First-principles data

When InNZr2 in P63/mmc is calculated with DFT (r2SCAN), the unit cell dimension a is 3.292 Å, the unit cell dimension c is 14.90 Å, the crystal density is 7.395 g/cc, the mean nearest-neighbour distance is 2.486 Å, the shortest N nearest-neighbour distance is 2.275 Å and the longest N bond length in the first coordination shell is 2.275 Å. Measurements on it find a = 3.27, c = 14.83 Å (MAX phase) and a density of 7.53 g/cm³ (theoretical density from lattice parameters). We ran r2SCAN+D3(BJ) on S2Se2SnTi in Pm (at 6 GPa) and found that its unit cell dimension a is 5.480 Å, its b-axis lattice constant is 3.528 Å, its unit cell dimension c is 6.268 Å, its crystal density is 5.326 g/cc, its mean nearest-neighbour distance is 2.480 Å and its shortest Sn nearest-neighbour distance is 2.526 Å. When Al2TaTi in Cmmm is calculated with DFT (r2SCAN), the unit cell dimension a is 5.626 Å, the b-axis lattice constant is 8.195 Å, the unit cell dimension c is 2.824 Å, the crystal density is 7.213 g/cc and the mean nearest-neighbour distance is 2.813 Å. We ran DFT (r2SCAN) on CdCu2GeS2Te2 in Fmm2 and found that its unit cell dimension a is 8.240 Å, its b-axis lattice constant is 8.284 Å, its unit cell dimension c is 11.23 Å, its crystal density is 5.471 g/cc and its mean nearest-neighbour distance is 2.416 Å. We ran DFT (r2SCAN) on Cs2F6Ti in P-3m1 and found that its unit cell dimension a is 6.206 Å, its unit cell dimension c is 4.954 Å, its crystal density is 4.298 g/cc and its mean nearest-neighbour distance is 2.163 Å. As measured, Cs2F6Ti (P-3m1) has a = 6.213, c = 5.004 Å (295 K, X-ray diffraction) and a density of 4.1 g/cm³. We ran DFT (r2SCAN) on Pb4S4SeSn in R-3m (-1% biaxial strain in the (0001) plane) and found that its unit cell dimension a is 4.188 Å, its unit cell dimension c is 52.35 Å, its crystal density is 7.233 g/cc, its mean nearest-neighbour distance is 2.968 Å, its shortest Se nearest-neighbour distance is 3.054 Å and its longest Se bond length in the first coordination shell is 3.054 Å. We ran DFT (r2SCAN) on Zr4Ag in I4/mmm and found that its unit cell dimension a is 3.204 Å, its unit cell dimension c is 21.38 Å, its crystal density is 7.156 g/cc and its mean nearest-neighbour distance is 3.081 Å. We ran hybrid DFT (HSE06) on kesterite BeCu2Se4Sn and found that its unit cell dimension a is 5.624 Å, its unit cell dimension c is 11.00 Å, its crystal density is 5.450 g/cc, its mean nearest-neighbour distance is 2.335 Å and its mean separation ⟨d⟩ between selenium and its 4 closest neighbors is 2.422 Å. When ordered Mg0.25Cd0.75Se0.25Te0.75 in Pmm2 is calculated with DFT (r2SCAN), the unit cell dimension a is 4.550 Å, the b-axis lattice constant is 4.558 Å, the unit cell dimension c is 12.73 Å, the crystal density is 5.179 g/cc, the mean nearest-neighbour distance is 2.753 Å and the shortest Cd nearest-neighbour distance is 2.702 Å. When Ba2F5 in Ibam is calculated with DFT (r2SCAN), the unit cell dimension a is 6.944 Å, the b-axis lattice constant is 13.70 Å, the unit cell dimension c is 4.952 Å, the crystal density is 5.212 g/cc and the mean nearest-neighbour distance is 2.561 Å. When Al4PAs3 in R3m (-1% biaxial strain in the (0001) plane) is calculated with DFT (r2SCAN), the unit cell dimension a is 3.938 Å, the unit cell dimension c is 39.16 Å, the crystal density is 3.445 g/cc, the mean nearest-neighbour distance is 2.410 Å, the shortest As nearest-neighbour distance is 2.429 Å and the longest As bond length in the first coordination shell is 2.455 Å. When RuB in P-6m2 (+3.6% biaxial strain in the (11-20) plane) is calculated with DFT (r2SCAN), the unit cell dimension a is 2.921 Å, the unit cell dimension c is 2.947 Å, the crystal density is 8.779 g/cc, the mean nearest-neighbour distance is 2.210 Å, the shortest Ru nearest-neighbour distance is 2.210 Å and the longest Ru bond length in the first coordination shell is 2.247 Å. When unstrained RuB (WC type, P-6m2) is measured, a = 2.852, c = 2.855 Å. When alpha-quartz GeO2 in P3121 (-0.8% uniaxial strain along [1-100]) is calculated with DFT (r2SCAN), the unit cell dimension a is 4.962 Å, the unit cell dimension c is 5.682 Å, the crystal density is 4.281 g/cc, the mean nearest-neighbour distance is 1.742 Å, the shortest O nearest-neighbour distance is 1.742 Å and the longest O bond length in the first coordination shell is 1.749 Å. When unstrained GeO2 (hexagonal quartz-like, P3121) is measured, the density is 4.28 g/cm³. When unstrained GeO2 (hexagonal, P3121) is measured, a = 4.982, c = 5.659 Å. When Mg4AgAl in I422 is calculated with DFT (r2SCAN) (remark: doubtful: the k-mesh, or the interpolation on it, may be too coarse), the unit cell dimension a is 6.776 Å and the unit cell dimension c is 5.387 Å. When CaKP in P4/nmm is calculated with DFT (r2SCAN), the unit cell dimension a is 5.018 Å, the unit cell dimension c is 7.479 Å, the crystal density is 1.942 g/cc and the mean nearest-neighbour distance is 2.998 Å. We ran DFT (r2SCAN) on CGe2Sn in R3m (+1% biaxial strain in the (0001) plane) and found that its unit cell dimension a is 3.819 Å, its unit cell dimension c is 18.71 Å, its crystal density is 5.819 g/cc, its mean nearest-neighbour distance is 2.173 Å, its shortest Ge nearest-neighbour distance is 1.999 Å and its longest Ge bond length in the first coordination shell is 2.641 Å. When InO4W in P21/c is calculated with DFT (r2SCAN), the unit cell dimension a is 5.714 Å, the b-axis lattice constant is 4.757 Å, the unit cell dimension c is 5.697 Å, the crystal density is 8.320 g/cc, the mean nearest-neighbour distance is 1.971 Å and the β angle of the conventional unit cell is 110.8 degrees. When CoCuNiSn2 in P3m1 (+1% biaxial strain in the (11-20) plane) is calculated with DFT (r2SCAN), the unit cell dimension a is 4.198 Å, the unit cell dimension c is 5.199 Å, the crystal density is 8.841 g/cc, the mean nearest-neighbour distance is 2.524 Å, the shortest Cu nearest-neighbour distance is 2.590 Å and the longest Cu bond length in the first coordination shell is 2.938 Å. We ran r2SCAN+rVV10 on Sb2SnTe4 in R-3m (-0.5% uniaxial strain along [1-100]) and found that its unit cell dimension a is 4.318 Å, its unit cell dimension c is 42.23 Å, its crystal density is 6.356 g/cc, its mean nearest-neighbour distance is 3.050 Å, its shortest Sn nearest-neighbour distance is 3.124 Å and its longest Sn bond length in the first coordination shell is 3.127 Å. In experiments on unstrained Sb2SnTe4 (trigonal, R-3m), a = 4.296, c = 41.546 Å (XRD) and the density is 6.493 g/cm³ (calculated from lattice parameters). When GaLiSTe in I212121 is calculated with DFT (r2SCAN), the unit cell dimension a is 5.826 Å, the b-axis lattice constant is 6.138 Å, the unit cell dimension c is 10.96 Å, the crystal density is 4.006 g/cc, the mean nearest-neighbour distance is 2.435 Å and the mean separation ⟨d⟩ between tellurium and its 4 closest neighbors is 2.666 Å. When MoTa2 in P4/mmm is calculated with DFT (r2SCAN), the unit cell dimension a is 3.228 Å, the unit cell dimension c is 9.847 Å, the crystal density is 14.82 g/cc and the mean nearest-neighbour distance is 2.786 Å. When HfPtSe6Sn in R3 (+1.2% biaxial strain in the (0001) plane) is calculated with r2SCAN+D3(BJ), the unit cell dimension a is 6.552 Å, the unit cell dimension c is 18.25 Å, the crystal density is 7.093 g/cc, the mean nearest-neighbour distance is 2.573 Å, the shortest Pt nearest-neighbour distance is 2.535 Å and the longest Pt bond length in the first coordination shell is 2.536 Å. We ran DFT-PBEsol on N3Na in R-3m and found that its unit cell dimension a is 3.637 Å, its unit cell dimension c is 15.26 Å, its crystal density is 1.853 g/cc and its mean nearest-neighbour distance is 1.512 Å. In experiments on it, a = 3.646, c = 15.223 Å (β, single crystal, X-ray diffraction) and the density is 1.846 g/cm³ (hexagonal, 293 K). We ran DFT (r2SCAN) on AlW2 in I4/mmm and found that its unit cell dimension a is 3.261 Å, its unit cell dimension c is 8.769 Å, its crystal density is 14.05 g/cc, its mean nearest-neighbour distance is 2.695 Å and its mean separation ⟨d⟩ between aluminum and its 10 closest neighbors is 2.785 Å.